First-principles data

filled skutterudite LaRu4P12, -1.5% biaxial strain in the (001) plane by PBE -> density of states within about 0.4 eV of the Fermi level 0.176 states/eV per atom, energy relative to the unstrained cell 7.390 meV/atom, mean in-plane stress, positive in tension -5.174 GPa
yttrium scandium gallium nitride (YSc2GaN4) (I4/mmm, No. 139) by SevenNet-l3i5 (machine-learned potential) (remark: without LO-TO splitting) -> highest zone-center phonon frequency 509 cm⁻¹
beta-zinc pyrovanadate by PBE -> volume 13 Å³ per atom [experiment: volume 12.71 Å³/atom (diffraction)]
BaHfGeCl (R3m, No. 160) by PET-MAD-S 1.6 (machine-learned potential) -> formation energy -1.0 eV per atom